DFT results

Task: estimate the MACE-MPA-0+D3(BJ) (machine-learned potential) result for ordered SnS1.5Se0.5 in P3m1.
Answer: average volume per atom 23.3 A^3/atom

Task: estimate the MACE-MPA-0 (machine-learned potential) result for HfTiTe4 in P-4m2.
Answer: average volume per atom 29.0 A^3/atom

Task: estimate the HSE result for ordered CuIn0.5Al0.5Se2 in P-3m1.
Answer: calculated energy band gap 1.56 eV

Q: What does SCAN give for fluorite-type PtSn2?
A: The average volume per atom is 22.0 A^3/atom.
Experimentally, it has a volume of 22.25 Å³/atom (diffraction).

Q: What does PET-OMat-S (machine-learned potential) give for Li2Zn4PtNi in R-3m?
A: The minimum optical phonon frequency ω_min at the Γ point (imaginary modes negative) is 73.40 cm-1.

Q: What does PBE+D3(BJ) give for InSb3Se6 in R3m?
A: The average volume per atom is 25.9 A^3/atom.

Task: estimate the PBE0@PBE result for ordered Hf0.5Zr0.5O2 in I41/a.
Answer: calculated energy band gap 6.98 eV

Task: estimate the Tersoff (force field) result for α-cristobalite SiO2 (uniaxial strain ε = -2% along [001]).
Answer: average volume per atom 15.1 A^3/atom
In the lab, unstrained SiO2 (P41212) shows a volume of 14.27 Å³/atom (296 K, diffraction).